1. monoclinic Si2H4O2SSe (Pc, No. 7), at p = 2 GPa: HSE06+D3 V/N 13.0 Å3/atom
2. Ga5Al3N6As2 (Cm): PET-OMat-S (machine-learned potential) V/N 13.8 Å3/atom
3. tetragonal AuSn4 (I41/a, No. 88): r²SCAN V/N 26.2 Å3/atom [experiment: AuSn4 (Aea2): volume = 24.84 Å³/atom (diffraction)]
4. triclinic PdSe2Br6 (P-1, No. 2): HSE06+D3 V/N 32.6 Å3/atom
5. rhombohedral SnSi7C8 (R3m, No. 160): GGA-PBEsol V/N 11.0 Å3/atom
6. Ca2AgAuAs2 (Pmmn): GGA-PBEsol V/N 21.8 Å3/atom
7. orthorhombic TiCuNi3Al (Amm2, No. 38): r²SCAN V/N 12.0 Å3/atom
8. CuNi2AuIn2 (Cmmm), -3% uniaxial strain along [001]: r²SCAN V/N 17.1 Å3/atom
9. monoclinic Ag2HfS2Se (C2/m, No. 12), under uniaxial strain of -1% in the [010] direction: r²SCAN V/N 22.7 Å3/atom
10. rhombohedral La2NiZnO6 (R-3, No. 148): GGA-PBEsol V/N 11.4 Å3/atom
11. monoclinic CaSeO3 (P21/c, No. 14), +0.75% biaxial strain parallel to (010): r²SCAN V/N 14.4 Å3/atom
12. trigonal Cd2Pb2SSe3 (P3m1, No. 156): PET-OMAD-S (machine-learned potential) V/N 31.5 Å3/atom